First-principles data

According to DFT (PBEsol), ordered In0.5Ga0.5Sb (space group P3m1) ((0001)-plane biaxial strain: +2%) (remark: without LO-TO splitting) has a highest Γ-point phonon frequency of 200 cm^-1. At the CHGNet 0.3.0 (machine-learned potential) level, NiPdGe2 (space group P21/m) ((010)-plane biaxial strain: +3%) shows a cell volume per atom of 15.4 Å^3/atom. Experiment gives unstrained SrTiO3 (Pm-3m) a band gap of 3.2 eV (298 K). At the DFT (PBEsol) level, cubic strontium titanium trioxide ((110)-plane biaxial strain: +2.4%) shows a calculated energy band gap of 1.63 eV. According to DFT (PBE), In3GaP2As2 (space group Cm) (-1.6% biaxial strain in the (010) plane) (remark: doubtful: the gap is so narrow that the bands may be crossed or inverted) has a calculated energy band gap of 0.10 eV. At the DFT (PBE) level, Ga2Sb2S3Te3 (space group Cm) (remark: doubtful: the gap is so narrow that the bands may be crossed or inverted) shows a calculated minimum direct band gap of 0.291 eV. At the DFT (PBE) level, Sn3TiO8 (space group Immm) (under uniaxial strain of -4.5% in the [100] direction) shows a length of lattice vector a of 6.069 Å, a cell length b of 6.866 Å, a lattice constant c of 6.879 Å, a mass density of 6.164 g cm⁻³, an average distance from each atom to its closest neighbor of 2.007 Å and a minimum distance from Ti to its nearest neighbors of 1.950 Å. At the DFT (PBE) level, TiYTa2O8 (space group C2) shows a mass density of 7.431 g cm⁻³, an average distance from each atom to its closest neighbor of 1.966 Å, a length of lattice vector a of 6.832 Å, a cell length b of 10.79 Å, a lattice constant c of 4.994 Å and a β (conventional cell) of 130.5 degrees. At the DFT (PBEsol) level, Al2FeCrGe2 (space group P-4m2) ((100)-plane biaxial strain: +3%, cell clamped out of plane) shows a density of states within about 0.2 eV of the Fermi energy of 0.458 states/eV per atom, a spin polarisation near the Fermi level of -37.20 %, a maximum site-projected spin moment of 1.917 μB, a strain-induced change in total energy of 24.08 meV/atom and an average in-plane stress (σ_xx + σ_yy)/2 (tensile > 0) of 8.368 GPa. According to HSE06@PBE, an atomically thin sheet of Bi3SbTe6 has a calculated energy band gap of 1.31 eV. At the MACE-MPA-0 (machine-learned potential) level, PbZrSr2O6 (space group Fm-3m) shows an isotropic shear modulus μ (Hill approximation) of 65.93 GPa, a Young's modulus (Voigt–Reuss–Hill average) of 170.7 GPa, a C11 of 259.1 GPa, a C12 of 78.17 GPa, a C44 of 53.26 GPa and a Voigt-Reuss-Hill Poisson ratio ν_VRH of 0.294. According to DFT (PBEsol), LaCu2Si2 (space group I4/mmm) (+1.5% uniaxial strain along [110]) has a density of states within about 0.2 eV of the Fermi energy of 0.285 states/eV per atom and a strain-induced change in total energy of 1.757 meV/atom. According to HSEsol, NbRu2TiO8 (space group Cmmm) has a calculated energy band gap of 0.00 eV. At the PBE+U level, a sheet of CrOBr (+1.5% biaxial strain in its plane) shows an electron affinity of 5.23 eV. At the HSE06 hybrid DFT level, GST-124 (space group I-4m2) (at 2 GPa) shows a calculated energy band gap of 0.00 eV. In the lab, PtHfSi (Pnma) shows a volume of 15.91 Å³/atom (diffraction). According to DFT (PBEsol), PtHfSi (space group F-43m) has a cell volume per atom of 18.4 Å^3/atom. At the DFT-LDA level, ordered Zr0.5Ti0.5S2 (space group P-3m1) ((0001)-plane biaxial strain: +3%) shows a cell volume per atom of 20.2 Å^3/atom. According to r2SCAN meta-GGA, IrCo3GeSi3 (space group R3) (at 7.5 GPa) has a cell volume per atom of 11.3 Å^3/atom. At the DFT (PBEsol) level, AlCu2LaO4 (space group C2/m) (at 2.5 GPa) (remark: doubtful) shows a direction-averaged hole mass m_h (harmonic mean) of 2.869 m_e. At the DFT (PBE) level, RuSn2 (space group P42/mnm) (remark: without LO-TO splitting) shows a highest Γ-point phonon frequency of 244 cm^-1. When ZrO2 (monoclinic, P21/c) is measured, the smallest direct gap is 5.3 eV (electron energy loss spectroscopy). At the HSE06@PBE level, cubic ZrO2 (space group Fm-3m) shows a calculated minimum direct band gap of 5.708 eV. According to DFT (PBEsol), GaMg3C (space group Pm-3m) has a Voigt-Reuss-Hill Poisson ratio ν_VRH of 0.222, a longitudinal sound velocity v_l (polycrystalline) of 6.488 km s⁻¹, a polycrystalline transverse sound velocity of 3.879 km s⁻¹ and a Debye characteristic temperature from elastic data of 499.9 K. According to HSE06@PBE, ordered ZnS0.5Te0.5 (space group P3m1) ((11-20)-plane biaxial strain: -2.25%) has a calculated minimum direct band gap of 1.026 eV. According to DFT (PBEsol), ordered Si0.5Sn0.5 (space group P3m1) has a cell volume per atom of 26.9 Å^3/atom. At the PET-MAD-S 1.6 (machine-learned potential) level, SnTi2WS8 (space group C2/m) (under uniaxial strain of +1% in the [001] direction) shows a strain-induced change in total energy of 0.467 meV/atom and a σ_uniaxial (tensile > 0) of 0.155 GPa.